crystal  symmetry  system  experiment  functional  remark  calculated band-gap energy [eV]
Sb3AsO4F4  P1  -  -  HSE06+D3(BJ)  -  4.62
BiN2F5  Immm  -  -  evGW0@r2SCAN  -  6.98
CaGeIn4Se8  R3m  -  -  DFT-HSE06  -  0.00
ordered Mg0.2Zn0.8O  I4/mmm  (100)-plane biaxial strain: +1.5%  Mg0.2Zn0.8O (wurtzite, P63mc): band gap 3.58 eV (film, 300 K, UV-Vis transmittance and reflectance)  optB88-vdW  -  1.30
lanthanum trialuminide  Pm-3m  -  -  HISS  -  0.00
BeZnGe2As4  I-4  -  -  DFT-HSE06  -  1.29
Sn2YCd  P4/mmm  -  -  DFT-PBEsol  -  0.00
BiCd2Ca2K4Sb3  Fmm2  -  -  HISS  -  1.31
body-centered cubic niobium  -  -  band gap 0 eV (a metal, no gap)  MS2  -  0.00
ordered Ge0.25Sn0.625Si0.125  Cmm2  (001)-plane biaxial strain: +1.5%  -  DFT-r2SCAN  -  0.00
Zr4InGeN2  P-6m2  -  -  DFT-HSE06  -  0.00
HgCd6Se3Te4  R3m  -  -  r2SCAN+SOC  doubtful: the gap is so narrow that the bands may be crossed or inverted  0.11
ordered Ba0.5Sr0.5As  P-6m2  -  -  LC-ωPBE  -  5.07
NbHfC2  P-6m2  -  -  r2SCAN+SOC  -  0.00
ordered CuGaS0.5Te1.5  C2  (001)-plane biaxial strain: -1%  -  DFT-PBEsol  -  0.46
C49 zirconium disilicide  -  external pressure of 3 GPa  ZrSi2 (Cmcm) at ambient pressure: band gap 0 eV (metallic, no gap)  DFT-HSE06  -  0.00
ordered NaSe0.25S0.75  P3m1  -  -  DFT-HSE06  -  2.06
LiBeP  R-3m  -  -  DFT-HSE06  -  1.74
wurtzite ZnTe  P63mc  -  ZnTe (P63mc): band gap 2.3 eV (nanostructure, micro-photoluminescence of single nanowires at room temperature)  r2SCANh  -  2.53
SnSi6C  Pm  -1.5% biaxial strain in the (100) plane  -  DFT-HSE06  -  0.00
TiSn2Se6  C2/m  -  -  SCAN+rVV10  -  0.00
GeTe2  P21/c  at 6 GPa  GeTe2 (phase not stated): optical gap 0.82 eV (film, annealed at 100 °C, partly crystallised, Tauc plot)  r2SCAN+D3(BJ)+SOC  -  0.00
ordered HfSi0.25Ge0.75  Pm  -  -  WC  -  0.00
Al3Pd5  Cmmm  -  -  MS1  -  0.00